{"compound": "ZnCdMg2S4", "space_group": "R3m", "method": "HSE", "calculated smallest direct gap [eV]": 3.039}
{"compound": "GaAgSTe", "space_group": "Cc", "method": "r²SCAN", "calculated smallest direct gap [eV]": 1.060}
{"compound": "ordered Cd0.5Zn0.5Te", "space_group": "Pmc2_1", "method": "HSE", "calculated smallest direct gap [eV]": 1.817}
{"compound": "AlIn3P2As2", "space_group": "Pmm2", "method": "HSE12s", "calculated smallest direct gap [eV]": 1.364}
{"compound": "Sn2Ge2S2TeSe", "space_group": "Pm", "method": "v2-sregTM", "calculated smallest direct gap [eV]": 1.176}
{"compound": "ordered PbS0.5Se0.5", "space_group": "I4_1/amd", "system": "under an applied pressure of 3 GPa", "method": "r²SCAN", "calculated smallest direct gap [eV]": 0.475, "measured": "PbS0.5Se0.5 (alloy, Fm-3m) at ambient pressure: band gap 0.33 eV (300 K)"}
{"compound": "ordered Hf0.5Zr0.5O2", "space_group": "P-4m2", "system": "sheared by +3% between the [001] and [110] axes", "method": "LDA", "calculated smallest direct gap [eV]": 4.279}
{"compound": "CdZnSrF6", "space_group": "P312", "system": "(0001)-plane biaxial strain: +2%", "method": "r2SCAN+D4", "calculated smallest direct gap [eV]": 4.970}